{"compound": "In₂GaAlO₆", "space_group": "No. 187", "system": "+3% shear deformation between [0001] and [112̄0]", "method": "HSE06@PBE", "computed E_g (direct) [eV]": 3.440}
{"compound": "LaLuAl2O6", "space_group": "R32", "system": "+3% biaxial strain in the (0001) plane, other dimensions held", "method": "DFT (PBE)", "remark": "doubtful", "electron effective mass m* [m₀]": 0.46}
{"compound": "rock-salt SrS", "space_group": "Fm-3m", "method": "DFT (PBEsol)", "remark": "without LO-TO splitting", "top zone-centre optical mode [1/cm]": 185, "expt.": "zone-centre TO phonon 185 cm⁻¹"}
{"compound": "Pd₂AuAg", "space_group": "No. 12", "system": "15 GPa", "method": "DFT (PBE)", "maximum first-shell Pd–neighbour separation r_max [Å]": 2.785, "ΔV/V_0 [%]": -8.084}
{"compound": "In₃GaSe₄", "system": "2D form, ΔL/L_0 = +4.8% along the in-plane direction orthogonal to a shortest lattice vector, other dimensions clamped", "method": "DFT (PBE)", "energy relative to the unstrained structure [meV/atom]": 11.68, "uniaxial stress as force per unit width (positive for tension) [N/m]": 2.323}
{"compound": "MgGe2SnO5", "space_group": "P3m1", "method": "DFT-LDA", "remark": "doubtful: the gap is so narrow that the bands may be crossed or inverted", "computed E_g (direct) [eV]": 0.397}
{"compound": "GaAl₂AsSb₂", "space_group": "No. 6", "system": "+1.5% shear deformation between [010] and [100]", "method": "DFT (PBEsol)", "computed E_g (direct) [eV]": 0.326}
{"compound": "marcasite RuP₂", "system": "+3% strain applied along the [100] axis", "method": "r2SCAN meta-GGA", "lowest Γ-point phonon frequency excluding acoustic modes (imaginary reported as negative) [1/cm]": 189.5}
{"compound": "BaPbTi₂O₆", "space_group": "No. 38", "system": "3 GPa", "method": "PET-OMat-S (machine-learned potential)", "volume per atom [Å^3/atom]": 12.9}
{"compound": "ReNbS₂Te₂", "system": "2D form, in-plane strain: +3.6%, biaxial", "method": "DFT (PBEsol)", "energy relative to the unstrained structure [meV/atom]": 30.63, "avg. in-plane σ_2D (tension > 0) [N/m]": 4.114}
{"compound": "HfZrGe₂S₈", "space_group": "No. 3", "method": "DFT (PBE)", "directionally averaged hole effective mass (harmonic mean) [m₀]": 1.858}
{"compound": "KAgBr₂", "space_group": "No. 164", "method": "PET-MAD-S 1.6 (machine-learned potential)", "formation energy per atom [eV per atom]": -1.28}
{"compound": "TiS₂", "space_group": "No. 194", "method": "r2SCAN+rVV10", "remark": "without LO-TO splitting", "top zone-centre optical mode [1/cm]": 408}
{"compound": "ZnAuInO₄", "space_group": "No. 160", "method": "DFT (PBEsol)", "density of states within about 0.2 eV of the Fermi energy [states/eV per atom]": 0.239}
{"compound": "NiSi2", "space_group": "Fm-3m", "method": "DFT (PBE)", "formation energy per atom [eV per atom]": -0.34, "expt.": "formation enthalpy -92.9 kJ/mol (298 K)"}
{"compound": "PbSnZnSe₃", "space_group": "No. 156", "method": "DFT-LDA", "remark": "doubtful", "density of states within about 0.2 eV of the Fermi energy [states/eV per atom]": 0.047}
{"compound": "MoTe₂", "space_group": "No. 205", "method": "WC", "remark": "doubtful: it includes the strain energy of another functional's geometry", "relative energy E_rel (reference: P21/m structure) [meV/atom]": 350.6}
{"compound": "SnCdO2", "space_group": "P4mm", "system": "on the lattice of SnZnO2", "method": "r2SCAN+rVV10", "computed band gap [eV]": 0.62}
{"compound": "Zn₂GaSi", "space_group": "No. 225", "system": "12 GPa", "method": "MACE-MPA-0 (machine-learned potential)", "volume per atom [Å^3/atom]": 14.6}
{"compound": "Mn₃Co₃Pt₂", "space_group": "No. 99", "method": "r2SCAN meta-GGA", "remark": "not the ground state", "net magnetic moment μ [Bohr magnetons per atom]": 2.28}
{"compound": "VMo2S3Se3", "space_group": "P3m1", "method": "DFT-LDA", "net magnetic moment μ [Bohr magnetons per atom]": 0.03}
{"compound": "Hf₃Zr₂N₅", "space_group": "No. 166", "system": "8 GPa", "method": "DFT (PBEsol)", "density of states within about 0.2 eV of the Fermi energy [states/eV per atom]": 0.313}
{"compound": "PbS", "space_group": "P63/mmc", "method": "r2SCAN meta-GGA", "electron effective mass m* [m₀]": 0.31, "expt.": "PbS (halite, Fm-3m): electron mass 0.16 m_e (density-of-states)"}
{"compound": "ZrSiO₄", "space_group": "No. 31", "method": "DFT (PBEsol)", "volume per atom [Å^3/atom]": 10.3, "expt.": "ZrSiO4 (I41/amd): volume 10.90 Å³/atom (diffraction)"}
{"compound": "Mg₄HfTiO₈", "space_group": "No. 17", "system": "under biaxial strain of +1.6% in the (001) plane", "method": "DFT (PBEsol)", "volume per atom [Å^3/atom]": 11.3}
{"compound": "Ca2Cu6P5", "space_group": "I4/mmm", "method": "DFT (PBE)", "volume per atom [Å^3/atom]": 15.3}
{"compound": "TaNbRu2", "space_group": "P4/mmm", "method": "DFT (PBE)", "formation energy per atom [eV per atom]": -0.28}
{"compound": "CuInSe₂", "space_group": "No. 115", "system": "1 GPa", "method": "DFT (PBEsol)", "volume per atom [Å^3/atom]": 23.8, "expt.": "CuInSe2 (I-42d) at ambient pressure: volume 24.26 Å³/atom (diffraction)"}
{"compound": "Bi₃SbSe₃Te₃", "space_group": "No. 6", "method": "r2SCAN+rVV10", "remark": "without LO-TO splitting", "top zone-centre optical mode [1/cm]": 173}
{"compound": "defect chalcopyrite CdAl₂S₄", "space_group": "No. 82", "method": "DFT (PBE)", "remark": "doubtful", "directionally averaged hole effective mass (harmonic mean) [m₀]": 2.039}
{"compound": "Sb₂O₅", "space_group": "No. 14", "system": "5 GPa", "method": "r2SCAN meta-GGA", "remark": "doubtful", "computed E_g (direct) [eV]": 1.236}
{"compound": "SnSi₄C₅", "space_group": "No. 156", "system": "under biaxial strain of +1.6% in the (0001) plane, other dimensions fixed", "method": "PBE0@PBE", "computed band gap [eV]": 2.27}